Computed values

## CaMg2P2 (space group P-3m1)
HSE06 results
computed minimum direct band gap: 3.209 eV

## ScSnSbTe4 (space group R3m), -2% [0001] uniaxial strain
HSEsol results
computed minimum direct band gap: 0.618 eV

## InAl5As6 (space group R3)
LDA results
computed minimum direct band gap: 1.486 eV

## BaSrAuAs (space group F-43m)
LMBJ results
computed minimum direct band gap: 1.235 eV

## Sr3Sc2O5Te (space group P4/mmm)
N12 results
computed minimum direct band gap: 2.355 eV

## MgAg2SnSe4 (space group I-42m), -0.5% isotropic strain within the (100) plane
HSEsol results
computed minimum direct band gap: 0.973 eV
strain-induced change in total energy: 0.167 meV atom⁻¹
avg. in-plane stress (+ = tension): -0.198 GPa

## SrRu2O6 (space group P-31m), -3% isotropic strain within the (0001) plane
PBE0 results
remark: doubtful
computed minimum direct band gap: 1.109 eV
observed: unstrained SrRu2O6 (P-31m): band gap 0.4 eV (single crystal, 10 K, Ru L3 RIXS)

## Sr2AuP (space group R-3m)
WC results
remark: doubtful: it relaxed to a cell whose proportions differ from the given one's by over 8%
computed minimum direct band gap: 0.492 eV

## MgCuP (space group P4/nmm)
r²SCAN results
computed minimum direct band gap: 0.919 eV

## SrCaZn2Cl8 (space group I-4)
DD-PBE0 results
computed minimum direct band gap: 7.356 eV

## cesium lithium tungstate (space group I-4)
GW (G₀W₀@r²SCAN) results
computed minimum direct band gap: 6.901 eV

## sodium selenide (space group Fdd2)
RS-DDH results
computed minimum direct band gap: 3.277 eV

## NaAgHgGeSSe3 (space group P1), -2% biaxial strain in the (010) plane
DSH+SOC results
computed minimum direct band gap: 1.616 eV

## CsInS2 (space group R-3m)
HSE06 results
computed minimum direct band gap: 3.004 eV
harmonic mean of the directional hole effective masses: 0.699 m0

## Mg3Cd3Se2Te4 (space group P3m1), +1% isotropic strain within the (0001) plane
evGW@r²SCAN results
computed minimum direct band gap: 2.297 eV

## CaAg2GeS4 (space group I222), -0.75% [100] uniaxial strain
DD-RSH-CAM results
computed minimum direct band gap: 2.353 eV